Simulation summary

Crystal & Space group & Case & Functional & Remark & Result & experiment \\
\hline
CuAl5 & Cmmm & - & LDA & - & DOS near E$_{F}$ (about ±0.2 eV) 0.366 states/eV per atom & - \\
Au9HgSn2 & C2 & (100) surface, 13.2 Å film & PBE & - & DOS near E$_{F}$ (about ±0.2 eV) 0.301 states/eV per atom & - \\
MnSi2 & I4/mcm & (101) surface, 5.4 Å film & PBE & doubtful & DOS near E$_{F}$ (about ±0.2 eV) 0.896 states/eV per atom & - \\
orthorhombic MnAs (manganese monoarsenide) & Pnma & (100)-oriented surface, 5.4 Å slab & PBEsol & - & DOS near E$_{F}$ (about ±0.2 eV) 0.701 states/eV per atom; spin polarization around the Fermi energy -17.80 %; maximum local spin moment 3.049 μ_B & - \\
cubic Ni (nickel) & Fm-3m & - & LDA & - & DOS near E$_{F}$ (about ±0.2 eV) 1.772 states/eV per atom; mean magnitude of the group velocity on the Fermi surface 2.716 10⁵ m/s; spin polarization around the Fermi energy -79.66 %; maximum local spin moment 0.645 μ_B & ordered moment 0.62 μB (for Ni, neutron scattering) \\
tetragonal tungsten silicide & - & (001)-oriented surface, 15.7 Å slab & SCAN & - & DOS near E$_{F}$ (about ±0.2 eV) 0.230 states/eV per atom & - \\
orthorhombic Cu2 Ti1 & Cmcm & (001)-oriented surface, 8.7 Å slab & PBEsol & - & DOS near E$_{F}$ (about ±0.2 eV) 0.713 states/eV per atom & - \\
tetragonal Ba1 Ni1 S2 & P4/nmm & - & PBEsol & - & DOS near E$_{F}$ (about ±0.2 eV) 0.460 states/eV per atom & - \\
monoclinic Se6 Ta1 Y1 & Pm & - & r²SCAN & - & DOS near E$_{F}$ (about ±0.2 eV) 0.212 states/eV per atom & - \\
CsCl-type ZrOs & - & - & WC & - & DOS near E$_{F}$ (about ±0.2 eV) 0.202 states/eV per atom; mean magnitude of the group velocity on the Fermi surface 9.112 10⁵ m/s & - \\
MnBi (manganese bismuthide) & - & thin film exposing the (10-10) face, thickness ≈ 11 Å, As substituted for the outermost Bi & PBEsol & - & DOS near E$_{F}$ (about ±0.2 eV) 0.478 states/eV per atom; spin polarization around the Fermi energy -5.77 %; maximum local spin moment 3.572 μ_B & - \\
Ag (metallic silver) & - & thin film exposing the (111) face, thickness ≈ 7 Å, Co substituted for the outermost Ag & PBE & doubtful & DOS near E$_{F}$ (about ±0.2 eV) 1.850 states/eV per atom & - \\
PbSi2Ge3 & Imm2 & (010) surface, 6.1 Å film & r²SCAN & - & DOS near E$_{F}$ (about ±0.2 eV) 0.249 states/eV per atom & - \\
β-Sn & I41/amd & (110) surface, 6.2 Å film & LDA & doubtful & DOS near E$_{F}$ (about ±0.2 eV) 0.960 states/eV per atom & - \\
orthorhombic O4 Ta1 Ti1 & Cmmm & - & r2SCAN+rVV10 & - & DOS near E$_{F}$ (about ±0.2 eV) 0.443 states/eV per atom; spin polarization around the Fermi energy 72.84 %; maximum local spin moment 0.526 μ_B & - \\
rhombohedral YCl (yttrium monochloride) & R-3m & - & r2SCAN+D3(BJ) & - & DOS near E$_{F}$ (about ±0.2 eV) 1.807 states/eV per atom; mean magnitude of the group velocity on the Fermi surface 0.917 10⁵ m/s & - \\
monoclinic Fe2 Mn1 Ni3 & P2/m & (001)-oriented surface, 12.2 Å slab & PBEsol & - & DOS near E$_{F}$ (about ±0.2 eV) 1.051 states/eV per atom; spin polarization around the Fermi energy -11.49 %; maximum local spin moment 2.822 μ_B & - \\
hexagonal C3 Ta1 W2 & P-6m2 & (11-20)-oriented surface, 8.8 Å slab & r²SCAN & - & DOS near E$_{F}$ (about ±0.2 eV) 0.473 states/eV per atom & - \\
MoSi2-type Au$_{2}$Al & I4/mmm & (001)-oriented surface, 8.8 Å slab & PBEsol & - & DOS near E$_{F}$ (about ±0.2 eV) 0.312 states/eV per atom & - \\
orthorhombic C1 Mo2 N3 Ti2 & Imm2 & (100)-oriented surface, 7.2 Å slab & r²SCAN & - & DOS near E$_{F}$ (about ±0.2 eV) 0.470 states/eV per atom & - \\
hexagonal MoP (molybdenum monophosphide) & P-6m2 & (11-20)-oriented surface, 4.8 Å slab & r2SCAN+rVV10 & - & DOS near E$_{F}$ (about ±0.2 eV) 0.351 states/eV per atom & - \\
monoclinic Mo3 Ti2 & C2/m & (100)-oriented surface, 19.0 Å slab & PBE & - & DOS near E$_{F}$ (about ±0.2 eV) 1.064 states/eV per atom & - \\
Ta2CAl & R-3m & (11-20) surface, 4.6 Å film & MS2 & - & DOS near E$_{F}$ (about ±0.2 eV) 0.598 states/eV per atom & - \\
monoclinic Sn1 Ta1 Te4 & P2/m & - & revPBE & - & DOS near E$_{F}$ (about ±0.2 eV) 0.420 states/eV per atom & - \\
Co1 Cu2 & - & thin film exposing the (001) face, around 11 Å in thickness & r²SCAN & - & DOS near E$_{F}$ (about ±0.2 eV) 0.726 states/eV per atom; spin polarization around the Fermi energy -58.50 %; maximum local spin moment 1.871 μ_B & - \\
CuO & P42/mmc & (101) surface, 5.1 Å film & PBE+U & - & DOS near E$_{F}$ (about ±0.2 eV) 0.557 states/eV per atom & - \\
monoclinic C1 Hf2 N1 & C2/m & - & PBE & - & DOS near E$_{F}$ (about ±0.2 eV) 0.231 states/eV per atom & - \\
cubic Rh (elemental rhodium) & Fm-3m & - & r2SCAN+rVV10 & - & DOS near E$_{F}$ (about ±0.2 eV) 1.204 states/eV per atom; mean magnitude of the group velocity on the Fermi surface 6.520 10⁵ m/s & - \\
rhombohedral C5 Ta2 Zr3 & R-3m & - & r²SCAN & - & DOS near E$_{F}$ (about ±0.2 eV) 0.267 states/eV per atom & - \\
monoclinic ordered W$_{0.5}$Mo$_{0.5}$Si$_{2}$ & C2/m & (100)-oriented surface, 11.8 Å slab & WC & - & DOS near E$_{F}$ (about ±0.2 eV) 0.436 states/eV per atom & - \\
tetragonal NbAs$_{2}$ (niobium diarsenide) & I4/mmm & (110)-oriented surface, 9.6 Å slab & r²SCAN & - & DOS near E$_{F}$ (about ±0.2 eV) 0.357 states/eV per atom & - \\
full-Heusler MnCo$_{2}$Si & - & - & vdW-DF2 & - & DOS near E$_{F}$ (about ±0.2 eV) 0.286 states/eV per atom; mean magnitude of the group velocity on the Fermi surface 5.438 10⁵ m/s; spin polarization around the Fermi energy 99.88 %; maximum local spin moment 2.998 μ_B & ordered moment 3.6 μB (L21, for Mn) \\